DFT results

ordered W0.75Mo0.25O3 (Pmm2), +3% uniaxial strain along [010]; r2SCAN meta-GGA; calculated smallest direct gap: 0.640 eV
K2AgBr3 (P-3m1); DFT-LDA; formation energy: -1.5 eV/atom
SnSiGe2 (R-3m), +2.25% biaxial strain in the (0001) plane; GFN1-xTB (tight binding); energy relative to the unstrained cell: 7.866 meV/atom; mean in-plane stress, positive in tension: 2.078 GPa
CoNiSi2 (P21), -1.2% uniaxial strain along [100]; PET-OMAD-S (machine-learned potential); volume: 11 Å³/atom
RuNiGe2 (P21), at 12 GPa; DFT-LDA; density of states at the Fermi level: 0.149 states/eV per atom
Bi2Te2S (R3m); PBE+D3(BJ); formation energy: -0.3 eV/atom
NaLiTaNbO6 (R3), +1.2% biaxial strain in the (0001) plane; DFT (PBE); strain normal to the (0001) plane: -0.648 %
Sr2ZrSnO6 (P4/mbm); DFT (PBE); lowest optical phonon at the zone centre (negative if imaginary): -76.90 cm⁻¹; mean electronic relative permittivity: 4.453; long-wavelength refractive index (mean over directions): 2.110; birefringence (extraordinary less ordinary index): 0.033
NiPd (R-3m); PET-OMat-S (machine-learned potential); volume: 13 Å³/atom
cubic LaH3, +0.5% uniaxial strain along [110]; LDA (VWN) (remark: doubtful); density of states within about 0.2 eV of the Fermi level: 0.036 states/eV per atom
MgGeO3 (C2/m), on the lattice of MgSiO3; r2SCAN+D3(BJ); calculated band gap: 3.8 eV; vs expt.: unstrained MgGeO3 (Pbca): optical gap = 5.68 eV (polycrystal, 295 K, diffuse reflectance)
BaAl4 (I4/mmm), +1.5% biaxial strain in the (001) plane; r2SCAN+D3(BJ); density of states within about 0.2 eV of the Fermi level: 0.249 states/eV per atom; energy relative to the unstrained cell: 3.388 meV/atom; mean in-plane stress, positive in tension: 1.535 GPa
MgHgSeTe (R3m); MACE-MPA-0 (machine-learned potential); bulk modulus: 37 GPa
MnFeP2 (Pmn21); DFT (PBEsol); lattice constant a: 2.947 Å; lattice constant b: 5.179 Å; lattice constant c: 5.774 Å; density: 6.509 g/cm³; mean distance to the nearest neighbour: 2.220 Å
Li4Rh2HgPb (R3m); MACE-MPA-0 (machine-learned potential); formation energy: -0.3 eV/atom
YSc2N3 (P-3m1), +1.6% uniaxial strain along [1-100]; HSE06 hybrid DFT (remark: doubtful: the step to a band edge, which was taken from another method's bands, may not hold here); calculated band gap: 0.9 eV